Heusler HfRu2Sn in Fm-3m by r2SCAN+rVV10 => computed band gap 0.0 eV
AsCdClMg in I212121 by r2SCAN+rVV10 => computed band gap 1.5 eV
H2LaOsSi in P63/mmc by PBEsol => computed band gap 0.0 eV
YAG (Y3Al5O12) in Ia-3d by HSE06 => computed band gap 6.2 eV [experiment: optical gap = 6.9 eV (295 K, host exciton peak)]
Be2S3Zn in Cmc21, start: r²SCAN by GW (G0W0@r2SCAN) => computed band gap 5.4 eV
Al2GeSe2 in P-3m1 by HSE06+D3 => computed band gap 0.8 eV
CsRbIn2Te4 in P4/nbm by HSE06 => computed band gap 1.9 eV
CuO3Ta in Pnma by r2SCANh => computed band gap 1.8 eV [experiment: CuO3Ta (R-3c): band gap = 2.23 eV (powder, diffuse reflectance)]
YBi2ScO8 in C2 by HSE06 => computed band gap 2.2 eV
Ag2BaGeS4 in I-42m by HSE06 => computed band gap 1.7 eV [experiment: band gap = 2.02 eV (powder, UV-Vis-NIR diffuse reflectance)]
Ga3MnNb11O36W in P1 by HSE06 => computed band gap 2.8 eV
Be4HfO6 in I-42m by HSE06 => computed band gap 4.3 eV
Mg2Nb2O7 in C2/m by r2SCANh => computed band gap 4.8 eV
Lu15TaW7TcO48 in P1 by HSE06 => computed band gap 3.1 eV
Ca3HfMgO12Si3 in Ia-3 by HSE06 => computed band gap 6.0 eV
6H hexagonal perovskite Cl3MgRb by HSE06 => computed band gap 6.3 eV
O4Ru in C2/c by evGW0 => computed band gap 5.3 eV
Ra3Te4Zn in Pnma by r2SCAN+rVV10 => computed band gap 2.0 eV
Ga14In13P27Sn2 in R3 by r2SCANh => computed band gap 1.4 eV
ClHOZn in P63mc by G0W0 with spin-orbit coupling => computed band gap 5.5 eV
AsHfKSe in R3m by HSE06 => computed band gap 1.1 eV
Al23GdGeO48Si5 in Pm by HSE06 => computed band gap 6.2 eV
Co4Pt3 in Cmmm by r2SCAN => computed band gap 0.0 eV
Sr2SiO4 in Pnma by HSE06 => computed band gap 5.2 eV
Ca3CdO4 in I4/mmm by HSE06 => computed band gap 3.3 eV
As2B3BaN3Zn2 in P321 by HSE06 => computed band gap 1.4 eV
GeN4Si2 in I-42d by HSE06 => computed band gap 4.9 eV
O3SnTi in I4/m by r2SCAN+U => computed band gap 1.7 eV [experiment: O3SnTi (R-3): band gap = 1.82 eV (powder, diffuse reflectance)]
Ga3S2Te in Cmcm by HSE06 => computed band gap 2.7 eV
AlPt12Sn11Te12 in P1 by r2SCAN+rVV10 => computed band gap 0.0 eV
Bi2O3 in Fd-3m by DD-RSH-CAM with spin-orbit coupling => computed band gap 4.3 eV [experiment: Bi2O3 (phase not stated): band gap = 2.8 eV (n-type electrode)]
Mg3N6Te2 in C2/m by HSE06 with spin-orbit coupling => computed band gap 2.8 eV